compound	symmetry	functional	remark	result	lab value
SiO2	No. 5	DFT (PBEsol)	-	volume 17.2 Å³ per atom	SiO2 (P3221): volume = 12.55 Å³/atom (diffraction)
ordered InP0.75As0.25	No. 156	r2SCAN+D3(BJ)	doubtful: it includes the strain energy of another functional's geometry	formation energy -0.36 eV per atom	-